MACE-MPA-0 (machine-learned potential) predicts that Mg3Zn3S2Se4 (Cm, monoclinic) (-1% uniaxial strain along [010]) (remark: without LO-TO splitting) has a maximum zone-center phonon frequency (no LO-TO splitting) of 328 cm-1.

Stillinger-Weber (force field) gives ordered ZnS0.625Te0.375 (P3m1, trigonal) (remark: without LO-TO splitting) a maximum zone-center phonon frequency (no LO-TO splitting) of 442 cm-1.

HSE06 gives VGa (Cmcm, orthorhombic) (+0.75% biaxial strain in the (001) plane) (remark: without LO-TO splitting) a maximum zone-center phonon frequency (no LO-TO splitting) of 324 cm-1.

PBEsol gives Sr3Li2Mg2P4 (P-3m1, trigonal) (remark: without LO-TO splitting) a maximum zone-center phonon frequency (no LO-TO splitting) of 425 cm-1.

PBEsol gives β-TeO3 (-1.5% uniaxial strain along [0001]) (remark: without LO-TO splitting) a maximum zone-center phonon frequency (no LO-TO splitting) of 805 cm-1.

r²SCAN gives ZnSnAs2 (P-4m2, tetragonal) (on the lattice of ZnSnP2) (remark: without LO-TO splitting) a maximum zone-center phonon frequency (no LO-TO splitting) of 281 cm-1.

PET-OMAD-S (machine-learned potential) gives HfRuIrGa (F-43m) (remark: without LO-TO splitting) a maximum zone-center phonon frequency (no LO-TO splitting) of 202 cm-1.

PBEsol predicts that VCu2 (Immm, orthorhombic) (remark: without LO-TO splitting) has a maximum zone-center phonon frequency (no LO-TO splitting) of 266 cm-1.

r²SCAN gives La2TiNbGe2 (P-4m2, tetragonal) (remark: without LO-TO splitting) a maximum zone-center phonon frequency (no LO-TO splitting) of 262 cm-1.

r²SCAN predicts that SrCaF2Br2 (P-1) (remark: without LO-TO splitting) has a maximum zone-center phonon frequency (no LO-TO splitting) of 414 cm-1.

PBEsol predicts that SrAgSCl (P4/nmm, tetragonal) (remark: without LO-TO splitting) has a maximum zone-center phonon frequency (no LO-TO splitting) of 269 cm-1.

WC predicts that Cu2HgBr2I2 (P1, triclinic) (remark: without LO-TO splitting) has a maximum zone-center phonon frequency (no LO-TO splitting) of 176 cm-1.

HISS gives Ce3GaN (Pm-3m, cubic) (remark: doubtful; without LO-TO splitting) a maximum zone-center phonon frequency (no LO-TO splitting) of 347 cm-1.

HSE06 predicts that SrMgAu2In2 (P-3m1, trigonal) (remark: without LO-TO splitting) has a maximum zone-center phonon frequency (no LO-TO splitting) of 189 cm-1.

rVV10 predicts that PdGeS4 (P2/m, monoclinic) (on the lattice of PdGeSe4) (remark: without LO-TO splitting) has a maximum zone-center phonon frequency (no LO-TO splitting) of 301 cm-1.

PBEsol gives MgAl2B2O7 (R32, rhombohedral) (remark: without LO-TO splitting) a maximum zone-center phonon frequency (no LO-TO splitting) of 1277 cm-1.

r²SCAN+D3(BJ) gives NO2 (P-1, triclinic) (at 8 GPa) (remark: without LO-TO splitting) a maximum zone-center phonon frequency (no LO-TO splitting) of 1789 cm-1. Experiment gives NO2 (Im-3) at ambient pressure a highest zone-centre phonon of 1724 cm⁻¹ (Raman).

r²SCAN predicts that PdIn2 (I4/mcm, tetragonal) (-1.6% biaxial strain in the (100) plane) (remark: without LO-TO splitting) has a maximum zone-center phonon frequency (no LO-TO splitting) of 209 cm-1.

HSE06 gives Ti3Sn (Pm-3m, cubic) (-1.6% biaxial strain in the (001) plane) (remark: without LO-TO splitting) a maximum zone-center phonon frequency (no LO-TO splitting) of 272 cm-1.

r²SCAN predicts that Rb2NaInF6 (I4/m, tetragonal) (+3.6% biaxial strain in the (110) plane, other dimensions held) (remark: doubtful; without LO-TO splitting) has a maximum zone-center phonon frequency (no LO-TO splitting) of 488 cm-1.

PBEsol predicts that Ba2AuCu (R3m, rhombohedral) (+2.4% uniaxial strain along [1-100]) (remark: without LO-TO splitting) has a maximum zone-center phonon frequency (no LO-TO splitting) of 144 cm-1.

PBEsol predicts that Sn3PtS7Te (R3m, rhombohedral) (remark: without LO-TO splitting) has a maximum zone-center phonon frequency (no LO-TO splitting) of 333 cm-1.

MACE-MPA-0 (machine-learned potential) predicts that PtCu2Al (I-4m2) (remark: without LO-TO splitting) has a maximum zone-center phonon frequency (no LO-TO splitting) of 261 cm-1.

SevenNet-l3i5 (machine-learned potential) gives YNiHgSi2 (I-4m2, tetragonal) (remark: without LO-TO splitting) a maximum zone-center phonon frequency (no LO-TO splitting) of 437 cm-1.